Calculated properties

BaMn2Bi2 (P21/m) by r2SCAN (remark: not the ground state) → polycrystalline longitudinal sound velocity 2.955 km/s, aggregate shear-wave velocity V_S 1.657 km/s, elastic Debye temperature θ_D 177.0 K; vs lab value: BaMn2Bi2 (ThCr2Si2-type tetragonal, I4/mmm): Debye temperature = 165 K (single crystal, calorimetric, relaxation calorimetry)